DFT results

Q: What does PET-OMAD-S (machine-learned potential) give for Ba3NSn [No. 194]?
A: The single-crystal elastic constant C44 is 1.10 GPa, the polycrystalline Poisson's ratio ν (Hill average) is 0.362, the longitudinal wave speed c_L in a polycrystal is 2.326 km s⁻¹, the transverse elastic wave velocity in the polycrystal is 1.083 km s⁻¹ and the Θ_D (elastic) is 112.7 K.

Task: estimate the PET-OMAD-S (machine-learned potential) result for Hf3Zr2CN4 [I4/mmm].
Answer: single-crystal elastic constant C44 115.6 GPa, polycrystalline Poisson's ratio ν (Hill average) 0.249, longitudinal wave speed c_L in a polycrystal 6.377 km s⁻¹, transverse elastic wave velocity in the polycrystal 3.688 km s⁻¹ and Θ_D (elastic) 536.8 K

Task: estimate the PBEsol result for Mg3Se4Sn [No. 121].
Answer: single-crystal elastic constant C44 -4.80 GPa

Task: estimate the SevenNet-l3i5 (machine-learned potential) result for LaRhSiN [P4/nmm].
Answer: single-crystal elastic constant C44 38.81 GPa, polycrystalline Poisson's ratio ν (Hill average) 0.373, longitudinal wave speed c_L in a polycrystal 5.362 km s⁻¹, transverse elastic wave velocity in the polycrystal 2.415 km s⁻¹ and Θ_D (elastic) 316.1 K

Q: What does PBEsol give for IrTiZn2 [No. 216]?
A: The single-crystal elastic constant C44 is 86.60 GPa and the polycrystalline Poisson's ratio ν (Hill average) is 0.412.

Q: What does SevenNet-0+D3(BJ) (machine-learned potential) give for Cl6Na2Pd [No. 148]?
A: The single-crystal elastic constant C44 is 3.86 GPa and the polycrystalline Poisson's ratio ν (Hill average) is 0.355.

Q: What does PBEsol give for FeRuSnZr [No. 216]?
A: The single-crystal elastic constant C44 is 102.6 GPa, the polycrystalline Poisson's ratio ν (Hill average) is 0.280, the longitudinal wave speed c_L in a polycrystal is 5.872 km s⁻¹, the transverse elastic wave velocity in the polycrystal is 3.245 km s⁻¹ and the Θ_D (elastic) is 431.0 K.

Q: What does MACE-MPA-0 (machine-learned potential) give for CuPd2Pt3 [No. 164]?
A: The single-crystal elastic constant C44 is 48.15 GPa, the polycrystalline Poisson's ratio ν (Hill average) is 0.355, the longitudinal wave speed c_L in a polycrystal is 4.248 km s⁻¹, the transverse elastic wave velocity in the polycrystal is 2.012 km s⁻¹ and the Θ_D (elastic) is 273.5 K.

Task: estimate the MACE-MPA-0 (machine-learned potential) result for RuCo7Ni4 [P3m1].
Answer: single-crystal elastic constant C44 82.98 GPa and polycrystalline Poisson's ratio ν (Hill average) 0.292

Q: What does MACE-MPA-0 (machine-learned potential) give for Ta4Nb5 [I4/mmm]?
A: The single-crystal elastic constant C44 is 7.72 GPa, the polycrystalline Poisson's ratio ν (Hill average) is 0.454, the longitudinal wave speed c_L in a polycrystal is 4.056 km s⁻¹, the transverse elastic wave velocity in the polycrystal is 1.182 km s⁻¹ and the Θ_D (elastic) is 152.2 K.

Q: What does BEEF-vdW give for half-Heusler TiRhSb [F-43m]?
A: The single-crystal elastic constant C44 is 57.52 GPa, the polycrystalline Poisson's ratio ν (Hill average) is 0.327, the longitudinal wave speed c_L in a polycrystal is 5.137 km s⁻¹, the transverse elastic wave velocity in the polycrystal is 2.604 km s⁻¹ and the Θ_D (elastic) is 323.1 K.

Task: estimate the MACE-MPA-0 (machine-learned potential) result for TiAu3Zn3 [R-3].
Answer: single-crystal elastic constant C44 26.22 GPa, polycrystalline Poisson's ratio ν (Hill average) 0.391, longitudinal wave speed c_L in a polycrystal 3.386 km s⁻¹, transverse elastic wave velocity in the polycrystal 1.435 km s⁻¹ and Θ_D (elastic) 186.4 K

Q: What does MACE-MPA-0 (machine-learned potential) give for CoIn2 [No. 140]?
A: The single-crystal elastic constant C44 is 37.32 GPa, the polycrystalline Poisson's ratio ν (Hill average) is 0.251, the longitudinal wave speed c_L in a polycrystal is 3.918 km s⁻¹, the transverse elastic wave velocity in the polycrystal is 2.261 km s⁻¹ and the Θ_D (elastic) is 280.3 K.

Task: estimate the PET-OMat-S (machine-learned potential) result for CuNiSiSr [No. 187].
Answer: single-crystal elastic constant C44 14.94 GPa, polycrystalline Poisson's ratio ν (Hill average) 0.301, longitudinal wave speed c_L in a polycrystal 4.691 km s⁻¹, transverse elastic wave velocity in the polycrystal 2.502 km s⁻¹ and Θ_D (elastic) 311.0 K

Task: estimate the PBEsol result for B4HfTi [No. 119].
Answer: single-crystal elastic constant C44 273.4 GPa, polycrystalline Poisson's ratio ν (Hill average) 0.133, longitudinal wave speed c_L in a polycrystal 8.588 km s⁻¹, transverse elastic wave velocity in the polycrystal 5.588 km s⁻¹ and Θ_D (elastic) 875.1 K

Q: What does PET-OMat-S (machine-learned potential) give for La3RhAl3Ge2 [P-62m]?
A: The single-crystal elastic constant C44 is 67.40 GPa, the polycrystalline Poisson's ratio ν (Hill average) is 0.290, the longitudinal wave speed c_L in a polycrystal is 4.451 km s⁻¹, the transverse elastic wave velocity in the polycrystal is 2.421 km s⁻¹ and the Θ_D (elastic) is 284.2 K.

Q: What does MACE-MPA-0 (machine-learned potential) give for Ta3Ru4Al [R-3m]?
A: The single-crystal elastic constant C44 is 56.32 GPa, the polycrystalline Poisson's ratio ν (Hill average) is 0.385, the longitudinal wave speed c_L in a polycrystal is 5.043 km s⁻¹, the transverse elastic wave velocity in the polycrystal is 2.183 km s⁻¹ and the Θ_D (elastic) is 296.1 K.

Task: estimate the MACE-MPA-0 (machine-learned potential) result for Al3Cu2RhZr3 [No. 189].
Answer: single-crystal elastic constant C44 73.12 GPa and polycrystalline Poisson's ratio ν (Hill average) 0.297

Task: estimate the PBEsol result for C1b MnPtSn.
Answer: single-crystal elastic constant C44 34.24 GPa, maximum spin magnetic moment on a single atom 3.712 μB, polycrystalline Poisson's ratio ν (Hill average) 0.385, longitudinal wave speed c_L in a polycrystal 3.854 km s⁻¹, transverse elastic wave velocity in the polycrystal 1.667 km s⁻¹ and Θ_D (elastic) 209.6 K
As measured, it has an ordered moment of 3.52 μB (cubic half-Heusler, for Mn, 2 K, powder neutron diffraction).

Task: estimate the PET-OMAD-S (machine-learned potential) result for As2S6Sr [No. 162].
Answer: single-crystal elastic constant C44 18.47 GPa, maximum zone-centre vibrational frequency of the computational cell 358.1 1/cm, polycrystalline Poisson's ratio ν (Hill average) 0.346, longitudinal wave speed c_L in a polycrystal 4.564 km s⁻¹, transverse elastic wave velocity in the polycrystal 2.215 km s⁻¹ and Θ_D (elastic) 260.3 K

Q: What does PET-OMAD-S (machine-learned potential) give for As3In5NSb [No. 160]?
A: The single-crystal elastic constant C44 is 15.94 GPa, the polycrystalline Poisson's ratio ν (Hill average) is 0.350, the Vickers hardness predicted by an empirical model is 2.771 GPa, the longitudinal wave speed c_L in a polycrystal is 3.697 km s⁻¹, the transverse elastic wave velocity in the polycrystal is 1.774 km s⁻¹ and the Θ_D (elastic) is 198.9 K.

Q: What does SevenNet-l3i5 (machine-learned potential) give for FePPd [No. 129]?
A: The single-crystal elastic constant C44 is 54.77 GPa, the polycrystalline Poisson's ratio ν (Hill average) is 0.382, the longitudinal wave speed c_L in a polycrystal is 5.909 km s⁻¹, the transverse elastic wave velocity in the polycrystal is 2.580 km s⁻¹ and the Θ_D (elastic) is 373.9 K.

Q: What does MACE-MPA-0 (machine-learned potential) give for Hf3MnSn2Zr3 [No. 189]?
A: The single-crystal elastic constant C44 is 68.52 GPa and the polycrystalline Poisson's ratio ν (Hill average) is 0.302.

Task: estimate the PET-OMAD-S (machine-learned potential) result for AlGa4PSb4 [No. 160].
Answer: single-crystal elastic constant C44 24.22 GPa, polycrystalline Poisson's ratio ν (Hill average) 0.279, Vickers hardness predicted by an empirical model 4.105 GPa, longitudinal wave speed c_L in a polycrystal 4.173 km s⁻¹, transverse elastic wave velocity in the polycrystal 2.311 km s⁻¹ and Θ_D (elastic) 255.9 K

Q: What does PET-OMat-S (machine-learned potential) give for Al3PtRu2 [No. 123]?
A: The single-crystal elastic constant C44 is 99.17 GPa, the polycrystalline Poisson's ratio ν (Hill average) is 0.291, the longitudinal wave speed c_L in a polycrystal is 5.748 km s⁻¹, the transverse elastic wave velocity in the polycrystal is 3.120 km s⁻¹ and the Θ_D (elastic) is 431.6 K.

Q: What does PET-OMAD-S (machine-learned potential) give for Br6PbRbTl [No. 149]?
A: The single-crystal elastic constant C44 is 6.09 GPa, the polycrystalline Poisson's ratio ν (Hill average) is 0.349, the longitudinal wave speed c_L in a polycrystal is 1.907 km s⁻¹, the transverse elastic wave velocity in the polycrystal is 0.919 km s⁻¹ and the Θ_D (elastic) is 90.54 K.

Task: estimate the PET-OMAD-S (machine-learned potential) result for Cu3Pt2 [No. 84].
Answer: single-crystal elastic constant C44 75.99 GPa, polycrystalline Poisson's ratio ν (Hill average) 0.369, longitudinal wave speed c_L in a polycrystal 4.211 km s⁻¹, transverse elastic wave velocity in the polycrystal 1.919 km s⁻¹ and Θ_D (elastic) 274.9 K

Q: What does MACE-MPA-0 (machine-learned potential) give for HfMoCN [P31m]?
A: The single-crystal elastic constant C44 is 44.94 GPa and the polycrystalline Poisson's ratio ν (Hill average) is 0.369.

Q: What does MACE-MPA-0 (machine-learned potential) give for Sc2Ti2Sn2O [I4/mmm]?
A: The single-crystal elastic constant C44 is 38.74 GPa, the polycrystalline Poisson's ratio ν (Hill average) is 0.279, the longitudinal wave speed c_L in a polycrystal is 5.398 km s⁻¹, the transverse elastic wave velocity in the polycrystal is 2.988 km s⁻¹ and the Θ_D (elastic) is 371.2 K.

Q: What does PBEsol give for CaF2Sr [No. 166]?
A: The single-crystal elastic constant C44 is 22.78 GPa and the polycrystalline Poisson's ratio ν (Hill average) is 0.297.

Task: estimate the MACE-MPA-0 (machine-learned potential) result for CoFeNi2Pt4 [No. 139].
Answer: single-crystal elastic constant C44 112.2 GPa, polycrystalline Poisson's ratio ν (Hill average) 0.318, longitudinal wave speed c_L in a polycrystal 4.628 km s⁻¹, transverse elastic wave velocity in the polycrystal 2.389 km s⁻¹ and Θ_D (elastic) 333.2 K

Task: estimate the SevenNet-l3i5 (machine-learned potential) result for BaSc2Ni9 [R-3m].
Answer: single-crystal elastic constant C44 50.86 GPa and polycrystalline Poisson's ratio ν (Hill average) 0.348